Simulation summary

Task: estimate the r²SCAN result for trigonal SnGe$_{5}$Si$_{2}$ [#156].
Answer: density of electronic states g(E) within roughly 0.4 eV on either side of the Fermi level 0.070 states/eV per atom

Task: estimate the PBE+D3(BJ) result for MoTe2 [P21/m].
Answer: density of electronic states g(E) within roughly 0.4 eV on either side of the Fermi level 0.367 states/eV per atom

Task: estimate the LDA+SOC result for a slab cut parallel to the (100) plane of TiSi (titanium monosilicide) (about 11 Å thick, with Hf for the outermost Ti) (remark: doubtful).
Answer: density of electronic states g(E) within roughly 0.2 eV on either side of the Fermi level 0.605 states/eV per atom

Task: estimate the PET-OMat-S (machine-learned potential) result for Ca3Ag3PSb2 [P-6].
Answer: volume per atom 23.5 Å3/atom

Task: estimate the optB88-vdW result for the (001) facet of orthorhombic Ag$_{2}$Cd [#71] (9.0 Å film).
Answer: workfunction 4.51 eV

Q: What does LDA give for rhombohedral GeSb$_{2}$Te$_{4}$ (GST124) [#160]?
A: The E$_{form}$ is -0.10 eV per atom.
Experimentally, GeSb2Te4 (layered tetradymite-like, R-3m) has a formation enthalpy of -79.14 kJ/mol (298 K, silver-saturated, extrapolated from 455-505 K, EMF of galvanic cells).

Task: estimate the LDA result for Pb substituting for In (site 3 of 3) in InAlN2 [P3m1] (1 in 9) (remark: doubtful: it includes the strain energy of another functional's geometry).
Answer: substitution energy E$_{sub}$ 2.61 eV

Task: estimate the PET-OMAD-S (machine-learned potential) result for monoclinic Al$_{3}$PSb$_{2}$ [#8].
Answer: E$_{form}$ -0.23 eV per atom

Task: estimate the GGA-PBE result for the (110) facet of B2 cobalt aluminide (10.0 Å film).
Answer: γ$_{surf}$ 2.15 J/m^2

Task: estimate the rev-vdW-DF2 result for a $\mathrm{Br_{Te}}$ center (site 7 of 8) in monoclinic MoW$_{3}$Te$_{8}$ [#6] (12.5% Br).
Answer: density of electronic states g(E) within roughly 0.4 eV on either side of the Fermi level 0.290 states/eV per atom

Task: estimate the GGA-PBEsol result for a $\mathrm{Mn_{Fe}}$ center in cubic ScTaFe$_{2}$ [#225] (1 in 16) (remark: doubtful: the average over energy may be far from the value at the Fermi level itself, and can even change the other way).
Answer: density of electronic states g(E) within roughly 0.4 eV on either side of the Fermi level 0.458 states/eV per atom

Task: estimate the PET-OMat-S (machine-learned potential) result for bcc indium.
Answer: volume per atom 27.7 Å3/atom
In experiments on In (I4/mmm), the volume is 26.14 Å³/atom (diffraction).